Calculated properties

When CdCu4Ge2S2Se6Zn (space group Cm, no. 8) is calculated with sX-LDA, the calculated electronic band gap is 1.09 eV. When the (1 0 0) facet of CuIr3Zn4 (space group I4/mmm, no. 139) (slab thickness = 6.3 Å) is calculated with r2SCAN+SOC, the calculated electronic band gap is 0.00 eV. When the (11-20) facet of Ca2MgO3 (space group P-3m1, no. 164) (slab thickness = 9.7 Å) is calculated with HSE, the calculated electronic band gap is 3.55 eV. We ran HSE on the (1 0 0) facet of scheelite-type caesium pertechnetate (slab thickness = 9.0 Å) and found that its calculated electronic band gap is 4.65 eV. In the lab, CuInS2 (chalcopyrite, I-42d) shows a band gap of 1.53 eV (single crystal, 300 K, spectroscopic ellipsometry). We ran r2SCAN+D3(BJ) on CuAu-ordered copper indium disulfide and found that its calculated electronic band gap is 0.32 eV. When the (11-20) facet of C2PSeTi4 (space group P-6m2, no. 187) (slab thickness = 6.4 Å) is calculated with SOGGA, the calculated electronic band gap is 0.00 eV. We ran HSE on Cr9Mo3W (space group R3m, no. 160) and found that its calculated electronic band gap is 0.00 eV. When bulk MoP2 (orthorhombic Cmc21) is measured, the band gap is 0 eV (metallic, no gap). We ran LDA on the (100) surface of MoP2 (space group Cmc21) (7.8 Å film) and found that its calculated electronic band gap is 0.00 eV. We ran r²SCAN on the (001) surface of BeP2 (space group P41212) (17.0 Å film) and found that its calculated electronic band gap is 1.53 eV. When the (0 0 1) facet of Ag2RaSe4Si (space group I222, no. 23) (slab thickness = 8.4 Å) is calculated with r²SCAN, the calculated electronic band gap is 1.84 eV. When Nb3Pt2Ta3 (space group R32, no. 155) is calculated with LDA, the calculated electronic band gap is 0.00 eV. When AgBr3Cs (space group I4/mmm, no. 139) is calculated with BEEF-vdW, the calculated electronic band gap is 0.00 eV. We ran rev-vdW-DF2 on Cd2HgSSe2 (space group Cmc21) (remark: doubtful: the gap is so narrow that the bands may be crossed or inverted) and found that its calculated electronic band gap is 0.11 eV. We ran HSE on the (1 0 0) facet of Sb5ScY4 (space group I4/m, no. 87) (slab thickness = 9.6 Å) and found that its calculated electronic band gap is 0.18 eV. We ran HSE on the (0 1 0) facet of CGeSi2 (space group Cm, no. 8) (slab thickness = 10.0 Å) and found that its calculated electronic band gap is 1.08 eV. In the lab, ZnS (P63mc) shows a band gap of 3.91 eV (2H, 2 K, gap at Gamma). We ran vdW-DF2 on wurtzite zinc monosulfide (space group P6_3mc, no. 186) and found that its calculated electronic band gap is 2.09 eV.